Simulation summary

orthorhombic Np3Ir2Ga9 (Immm) was studied in r2SCAN, where its site magnetic moment (max.) equals 3.80 μ_B, its saturation magnetization equals 0.17 T, its Fermi-level spin polarization magnitude equals 1 % and its lowest energy among non-FM spin configurations, referenced to FM equals -162 meV per magnetic atom.
orthorhombic Mn2CoGa (Ama2) was studied in r2SCAN, where its site magnetic moment (max.) equals 3.50 μ_B, its saturation magnetization equals 0.00 T, its Fermi-level spin polarization magnitude equals 0.0 % and its lowest energy among non-FM spin configurations, referenced to FM equals -36 meV per magnetic atom. Measurements on Mn2CoGa (F-43m) find a saturation moment per atom of 0.525 μB (5 K, magnetometry).
LiEuF3 (Pnma) was studied in r2SCAN, where its site magnetic moment (max.) equals 6.77 μ_B, its saturation magnetization equals 1.38 T and its lowest energy among non-FM spin configurations, referenced to FM equals 1 meV per magnetic atom.
Pb2FeOsO6 (R3) was studied in r²SCAN+rVV10, where its site magnetic moment (max.) equals 3.78 μ_B, its saturation magnetization equals 0.19 T and its lowest energy among non-FM spin configurations, referenced to FM equals -137 meV per magnetic atom.
Within r2SCAN, triclinic Cu2Mg3Ni2O8 (P-1) is found to have a site magnetic moment (max.) of 1.65 μ_B, a saturation magnetization of 0.00 T, a Fermi-level spin polarization magnitude of 0.0 % and a lowest energy among non-FM spin configurations, referenced to FM of -9.9 meV per magnetic atom.
Within r2SCAN, ZrFeCo (Imma) is found to have a site magnetic moment (max.) of 2.56 μ_B, a saturation magnetization of 0.75 T, a Fermi-level spin polarization magnitude of 14 % and a lowest energy among non-FM spin configurations, referenced to FM of 35 meV per magnetic atom.
Within r²SCAN+U, orthorhombic Na5Fe4O9 (Imm2) is found to have a site magnetic moment (max.) of 3.73 μ_B, a saturation magnetization of 0.05 T and a lowest energy among non-FM spin configurations, referenced to FM of -218 meV per magnetic atom.
Within r2SCAN, tetragonal LiMnAs (P4/nmm) is found to have a site magnetic moment (max.) of 4.06 μ_B, a saturation magnetization of 0.00 T, a Fermi-level spin polarization magnitude of 0.0 % and a lowest energy among non-FM spin configurations, referenced to FM of -262.9 meV per magnetic atom. As measured, it has an ordered moment of 3.72 μB (for Mn, at 1.6 K, by neutron diffraction, on a powder).
Within r²SCAN+U, 4H-strontium manganite is found to have a site magnetic moment (max.) of 2.51 μ_B, a saturation magnetization of 0.00 T and a lowest energy among non-FM spin configurations, referenced to FM of -68 meV per magnetic atom. In experiments on SrMnO3 (Pm-3m), the ordered moment is 2.6 μB (for Mn, 77 K, neutron diffraction).
a-type potassium copper fluoride was studied in PBE, where its site magnetic moment (max.) equals 0.60 μ_B, its saturation magnetization equals 0.00 T and its lowest energy among non-FM spin configurations, referenced to FM equals -70 meV per magnetic atom. Measurements on KCuF3 (I4/mcm) find an ordered moment of 0.49 μB (for Cu, neutron diffraction).
Within r²SCAN+U, CoMnF6 (P-1) is found to have a site magnetic moment (max.) of 2.64 μ_B, a saturation magnetization of 0.00 T and a lowest energy among non-FM spin configurations, referenced to FM of -3 meV per magnetic atom.
Within HSE06+D3, hexagonal CoO (cobalt(II) oxide) (P6_3/mmc) is found to have a site magnetic moment (max.) of 2.59 μ_B, a saturation magnetization of 0.00 T and a lowest energy among non-FM spin configurations, referenced to FM of -91 meV per magnetic atom. In experiments on CoO (rock salt, Fm-3m), the ordered moment is 3.8 μB (for Co).
triclinic MnPt2(CN)4 (P-1) was studied in PBEsol, where its site magnetic moment (max.) equals 2.86 μ_B, its saturation magnetization equals 0.00 T, its Fermi-level spin polarization magnitude equals 0.0 % and its lowest energy among non-FM spin configurations, referenced to FM equals -15 meV per magnetic atom.
tetragonal Cu2CoMnS4 (I-42m) was studied in r2SCAN, where its site magnetic moment (max.) equals 3.54 μ_B, its saturation magnetization equals 0.00 T, its Fermi-level spin polarization magnitude equals 100 % and its lowest energy among non-FM spin configurations, referenced to FM equals -244 meV per magnetic atom.
Within r²SCAN+U, monoclinic CoAlVO5 (C2/c) is found to have a site magnetic moment (max.) of 2.57 μ_B, a saturation magnetization of 0.00 T and a lowest energy among non-FM spin configurations, referenced to FM of -4.7 meV per magnetic atom.
rhombohedral FeF4 (iron tetrafluoride) (R-3) was studied in r²SCAN+U+rVV10, where its site magnetic moment (max.) equals 3.18 μ_B, its saturation magnetization equals 0.00 T and its lowest energy among non-FM spin configurations, referenced to FM equals -14.8 meV per magnetic atom.
Within r²SCAN+U, tetragonal Ba2CoFeO6 (P4mm) is found to have a site magnetic moment (max.) of 3.38 μ_B, a saturation magnetization of 0.66 T, a Fermi-level spin polarization magnitude of 25 % and a lowest energy among non-FM spin configurations, referenced to FM of 46.7 meV per magnetic atom.
Within r²SCAN+U, Mg3Ni4O8 (C2/m) is found to have a site magnetic moment (max.) of 1.70 μ_B.
Fe4Co2SiP (P-4m2) was studied in r²SCAN+rVV10, where its site magnetic moment (max.) equals 2.85 μ_B, its saturation magnetization equals 1.51 T, its Fermi-level spin polarization magnitude equals 87 % and its lowest energy among non-FM spin configurations, referenced to FM equals 197 meV per magnetic atom.
Within r2SCAN, Co3ZnGe2 (P6/mmm) is found to have a site magnetic moment (max.) of 0.92 μ_B, a saturation magnetization of 0.00 T, a Fermi-level spin polarization magnitude of 0.0 % and a lowest energy among non-FM spin configurations, referenced to FM of -16.4 meV per magnetic atom.
Within r²SCAN+U, orthorhombic CsFe2F6 (Imma) is found to have a site magnetic moment (max.) of 4.06 μ_B, a saturation magnetization of 0.00 T and a lowest energy among non-FM spin configurations, referenced to FM of -39 meV per magnetic atom.
orthorhombic LuMn2 (Cmcm) was studied in r2SCAN, where its site magnetic moment (max.) equals 3.75 μ_B, its saturation magnetization equals 0.00 T, its Fermi-level spin polarization magnitude equals 0.0 % and its lowest energy among non-FM spin configurations, referenced to FM equals -255 meV per magnetic atom.
Within PBE, rhombohedral GaCrS2 (R-3m) is found to have a site magnetic moment (max.) of 2.77 μ_B, a saturation magnetization of 0.48 T, a Fermi-level spin polarization magnitude of 89 % and a lowest energy among non-FM spin configurations, referenced to FM of 11 meV per magnetic atom.
NaSrTiOsO6 (C2/m) was studied in r²SCAN+U, where its site magnetic moment (max.) equals 1.18 μ_B, its saturation magnetization equals 0.00 T, its Fermi-level spin polarization magnitude equals 0.0 % and its lowest energy among non-FM spin configurations, referenced to FM equals -169 meV per magnetic atom.
orthorhombic TlMnCl3 (thallium manganese chloride) (Pnma) was studied in r²SCAN+rVV10, where its site magnetic moment (max.) equals 4.37 μ_B, its saturation magnetization equals 0.00 T and its lowest energy among non-FM spin configurations, referenced to FM equals -71 meV per magnetic atom. Experimentally, TlMnCl3 (phase not stated) has an ordered moment of 4.7 μB (for Mn, 77 K).
Within r2SCAN, Mn5Co7B6 (Pmm2) is found to have a site magnetic moment (max.) of 2.99 μ_B, a saturation magnetization of 1.63 T, a Fermi-level spin polarization magnitude of 11 % and a lowest energy among non-FM spin configurations, referenced to FM of 69 meV per magnetic atom.
Within r2SCAN, Ba2GdTaO6 (I4/m) is found to have a site magnetic moment (max.) of 6.84 μ_B, a saturation magnetization of 0.53 T and a lowest energy among non-FM spin configurations, referenced to FM of 0.0 meV per magnetic atom.
orthorhombic MnPtGe (Pnma) was studied in r2SCAN, where its site magnetic moment (max.) equals 4.15 μ_B, its saturation magnetization equals 0.00 T, its Fermi-level spin polarization magnitude equals 0.0 % and its lowest energy among non-FM spin configurations, referenced to FM equals -50 meV per magnetic atom. Measurements on MnPtGe (P-62c) find a saturation moment per atom of 1.1 μB (powder, 1.8 K, SQUID magnetometry).
Within PBE, tetragonal LaCoPd4 (P4/mmm) is found to have a site magnetic moment (max.) of 2.19 μ_B, a saturation magnetization of 0.00 T, a Fermi-level spin polarization magnitude of 0.0 % and a lowest energy among non-FM spin configurations, referenced to FM of -1 meV per magnetic atom.
Within r2SCAN, orthorhombic CsCuNpS3 (Cmcm) is found to have a site magnetic moment (max.) of 2.98 μ_B, a saturation magnetization of 0.22 T and a lowest energy among non-FM spin configurations, referenced to FM of 16 meV per magnetic atom.
tetragonal NaMnN2 (I-42d) was studied in r2SCAN, where its site magnetic moment (max.) equals 1.48 μ_B, its saturation magnetization equals 0.00 T, its Fermi-level spin polarization magnitude equals 0.0 % and its lowest energy among non-FM spin configurations, referenced to FM equals -24 meV per magnetic atom.
Within r2SCAN, Na3Sr3FeAs4 (P63mc) is found to have a site magnetic moment (max.) of 3.38 μ_B, a saturation magnetization of 0.00 T and a lowest energy among non-FM spin configurations, referenced to FM of -109 meV per magnetic atom.